First-principles data

With PET-MAD-S 1.6 (machine-learned potential), we obtain for Pt$_3$V$_5$ (No. 115) (remark: without LO-TO splitting) a highest zone-center phonon frequency of 313 cm-1. With PET-OMat-S (machine-learned potential), we obtain for Co7Pd2 (P-31m) (remark: without LO-TO splitting) a highest zone-center phonon frequency of 270 cm-1. With MACE-MPA-0 (machine-learned potential), we obtain for MgBe3SeTe3 (Amm2) (remark: without LO-TO splitting) a highest zone-center phonon frequency of 501 cm-1. Calculations on BaAuZn2Pb (I4mm) with GGA-PBEsol (remark: without LO-TO splitting) yield a highest zone-center phonon frequency of 165 cm-1. With PET-MAD-S 1.6 (machine-learned potential), we obtain for Mg6STe5 (P3m1) (remark: without LO-TO splitting) a highest zone-center phonon frequency of 376 cm-1. Calculations on C$_{18}$H$_{10}$F$_2$N$_2$O$_4$ (No. 2) (at 1 GPa) with r2SCAN+D3(BJ) (remark: without LO-TO splitting) yield a highest zone-center phonon frequency of 3261 cm-1. With PET-OMat-S (machine-learned potential), we obtain for hexagonal uranium disilicide ((10$\bar{1}$0)-plane biaxial strain: +3%, cell clamped out of plane) (remark: without LO-TO splitting) a highest zone-center phonon frequency of 419 cm-1. With PET-OMat-S (machine-learned potential), we obtain for WTa$_2$HfC$_3$ (No. 160) (remark: without LO-TO splitting) a highest zone-center phonon frequency of 697 cm-1. With SevenNet-0 (machine-learned potential), we obtain for Nb4W2RuCu (R-3m) (remark: without LO-TO splitting) a highest zone-center phonon frequency of 194 cm-1. Calculations on Ir$_2$FeW (No. 123) with MACE-MPA-0 (machine-learned potential) (remark: without LO-TO splitting) yield a highest zone-center phonon frequency of 211 cm-1. With MACE-MPA-0 (machine-learned potential), we obtain for AuPdCo6In4 (P3m1) (remark: without LO-TO splitting) a highest zone-center phonon frequency of 216 cm-1. With HSE, we obtain for Ga$_4$Ru$_3$Mn (No. 123) (remark: doubtful; without LO-TO splitting) a highest zone-center phonon frequency of 246 cm-1. With PET-OMat-S (machine-learned potential), we obtain for Ag$_3$IrSr$_4$ (No. 166) (remark: without LO-TO splitting) a highest zone-center phonon frequency of 132 cm-1. With PET-OMat-S (machine-learned potential), we obtain for Hf2Mn6B (Fm-3m) (remark: without LO-TO splitting) a highest zone-center phonon frequency of 579 cm-1. With PET-OMat-S (machine-learned potential), we obtain for Al$_5$Co (No. 164) (remark: without LO-TO splitting) a highest zone-center phonon frequency of 349 cm-1. With SevenNet-0 (machine-learned potential), we obtain for IrLaCa$_2$ (No. 63) (remark: without LO-TO splitting) a highest zone-center phonon frequency of 170 cm-1. With PET-OMAD-S (machine-learned potential), we obtain for BaRh3Cd2 (P6/mmm) (remark: without LO-TO splitting) a highest zone-center phonon frequency of 236 cm-1. Calculations on trigonal Se (P3121) (+4.5% uniaxial strain along [11-20], other dimensions held) with rev-vdW-DF2 (remark: without LO-TO splitting) yield a highest zone-center phonon frequency of 200 cm-1. Experimentally, unstrained Se (chain-structured selenium, P3121) has a highest zone-centre phonon of 236 cm⁻¹ (powder, Raman spectroscopy). Calculations on ordered CdBe$_2$Se$_{1.5}$Te$_{1.5}$ (No. 156) with GGA-PBEsol (remark: without LO-TO splitting) yield a highest zone-center phonon frequency of 544 cm-1. Calculations on Ga$_2$TlAg$_3$Te$_6$ (No. 82) with GGA-PBEsol (remark: without LO-TO splitting) yield a highest zone-center phonon frequency of 203 cm-1. Calculations on Ni$_2$Co$_4$Fe (No. 160) with SevenNet-0 (machine-learned potential) (remark: without LO-TO splitting) yield a highest zone-center phonon frequency of 326 cm-1. Calculations on Cu$_3$RuNb$_2$ (No. 194) with HSE (remark: without LO-TO splitting) yield a highest zone-center phonon frequency of 349 cm-1. Calculations on C$_{18}$H$_8$N$_4$O$_2$ (No. 14) (at 1 GPa) with MACE-MPA-0+D3(BJ) (machine-learned potential) (remark: doubtful: it relaxed to a cell whose proportions differ from the given one's by over 8%; without LO-TO splitting) yield a highest zone-center phonon frequency of 3199 cm-1. With PET-OMAD-S (machine-learned potential), we obtain for Al$_5$AuMoNb (No. 25) (remark: without LO-TO splitting) a highest zone-center phonon frequency of 366 cm-1. Calculations on Rb3RhH6 (Fm-3m) with PET-OMat-S (machine-learned potential) (remark: without LO-TO splitting) yield a highest zone-center phonon frequency of 1854 cm-1. Calculations on TiGeSe$_4$O$_{12}$ (No. 2) with MACE-MPA-0 (machine-learned potential) (remark: without LO-TO splitting) yield a highest zone-center phonon frequency of 790 cm-1. With PET-OMat-S (machine-learned potential), we obtain for Ga$_6$InAs$_4$Sb$_3$ (No. 8) (remark: without LO-TO splitting) a highest zone-center phonon frequency of 241 cm-1. With LDA, we obtain for LiBrF$_6$ (No. 166) (remark: without LO-TO splitting) a highest zone-center phonon frequency of 583 cm-1. With GGA-PBEsol, we obtain for MoTa$_2$Ti (No. 225) (remark: without LO-TO splitting) a highest zone-center phonon frequency of 233 cm-1. Calculations on ScNbO4 (Cmmm) (+1.6% uniaxial strain along [100], other dimensions held) with GGA-PBEsol (remark: without LO-TO splitting) yield a highest zone-center phonon frequency of 771 cm-1. Calculations on C$_{21}$H$_{12}$OTe$_2$ (No. 13) with r2SCAN+D3(BJ) (remark: doubtful: the cells may differ in a second way, such as a distortion that only some of them made, so their differences needn't come from the stated change; without LO-TO splitting) yield a highest zone-center phonon frequency of 3197 cm-1. Calculations on Ni$_4$FeMn$_3$ (No. 10) with PET-OMat-S (machine-learned potential) (remark: without LO-TO splitting) yield a highest zone-center phonon frequency of 285 cm-1.